DFT results

Calculations on HfZrTi2Ni4Ge4 (space group Pm) (+3.38% shear strain between [010] and [001]) with PET-MAD-S 1.6 (machine-learned potential) (remark: without LO-TO splitting) yield an ω_max(Γ) of 294 cm⁻¹.
Calculations on tetragonal NaCu2AsTe4 (space group I-42m) with HSE06 (remark: without LO-TO splitting) yield an ω_max(Γ) of 229 cm⁻¹.
Calculations on Zn4Al3GaAs4O4 (space group P1) with r2SCAN (remark: without LO-TO splitting) yield an ω_max(Γ) of 641 cm⁻¹.
Calculations on cubic Y6InBiO2 (space group Fm-3m) (under uniaxial strain of +0.5% in the [110] direction) with PET-OMAD-S (machine-learned potential) (remark: without LO-TO splitting) yield an ω_max(Γ) of 419 cm⁻¹.
With PET-OMat-S (machine-learned potential), we obtain for orthorhombic MoInO4 (space group Cmmm) (remark: without LO-TO splitting) an ω_max(Γ) of 736 cm⁻¹.
With PBEsol, we obtain for monoclinic RbAuSeTe2 (space group C2/c) (remark: without LO-TO splitting) an ω_max(Γ) of 190 cm⁻¹.
As measured, Mg2GeO4 (Fd-3m) has a highest zone-centre phonon of 777 cm⁻¹ (powder, Raman). With PBEsol, we obtain for trigonal magnesium orthogermanate (space group P-3m1) (remark: without LO-TO splitting) an ω_max(Γ) of 777 cm⁻¹.
With SevenNet-l3i5+D3(BJ) (machine-learned potential), we obtain for triclinic antimony tribromide (space group P-1) (remark: without LO-TO splitting) an ω_max(Γ) of 175 cm⁻¹.
With r2SCAN, we obtain for VPt3 (space group Pm-3m) (remark: without LO-TO splitting) an ω_max(Γ) of 187 cm⁻¹.
Calculations on monoclinic ordered Cd0.2Zn0.8O (space group C2/m) with PBEsol (remark: without LO-TO splitting) yield an ω_max(Γ) of 492 cm⁻¹.
With PBEsol, we obtain for YInS2 (space group R-3m) (on the lattice of ScInS2) (remark: without LO-TO splitting) an ω_max(Γ) of 282 cm⁻¹.
Calculations on hexagonal BeZn2STe2 (space group P63mc) with PET-OMAD-S (machine-learned potential) (remark: without LO-TO splitting) yield an ω_max(Γ) of 568 cm⁻¹.
Calculations on KLiMgO2 (space group C2/m) with PBEsol (remark: without LO-TO splitting) yield an ω_max(Γ) of 602 cm⁻¹.
Calculations on tetragonal Ti2TaZn (space group P4/mmm) with PBEsol (remark: without LO-TO splitting) yield an ω_max(Γ) of 247 cm⁻¹.
With MACE-MPA-0 (machine-learned potential), we obtain for monoclinic Ba2Sb2Se5 (space group P21/c) (remark: without LO-TO splitting) an ω_max(Γ) of 219 cm⁻¹.
Calculations on half-Heusler TiIrSb (space group F-43m) with LDA (remark: without LO-TO splitting) yield an ω_max(Γ) of 229 cm⁻¹.
With r2SCAN, we obtain for ZrRuRhGa (space group F-43m) (+2.25% shear strain between [110] and [001]) (remark: without LO-TO splitting) an ω_max(Γ) of 221 cm⁻¹.
With PBEsol, we obtain for tetragonal MgZrRuCu (space group P4mm) (remark: without LO-TO splitting) an ω_max(Γ) of 316 cm⁻¹.
Calculations on LaCuSi (space group P63/mmc) with PBEsol (remark: without LO-TO splitting) yield an ω_max(Γ) of 294 cm⁻¹.
Calculations on hexagonal CoCu2Sn2 (space group P-6m2) with PBEsol (remark: without LO-TO splitting) yield an ω_max(Γ) of 266 cm⁻¹.
Calculations on orthorhombic CdPb2S3 (space group Immm) (at the lattice parameters of MgPb2S3) with PBEsol (remark: without LO-TO splitting) yield an ω_max(Γ) of 243 cm⁻¹.
With PBEsol, we obtain for RbIrF6 (space group R-3m) (on the lattice of KIrF6) (remark: without LO-TO splitting) an ω_max(Γ) of 657 cm⁻¹.
With r2SCAN, we obtain for monoclinic Ti2Ta2C3 (space group C2/m) (remark: without LO-TO splitting) an ω_max(Γ) of 707 cm⁻¹.
Calculations on CaMg2Ag2 (space group I4/mmm) (+2% biaxial strain in the (100) plane, other dimensions held) with PBEsol (remark: without LO-TO splitting) yield an ω_max(Γ) of 266 cm⁻¹.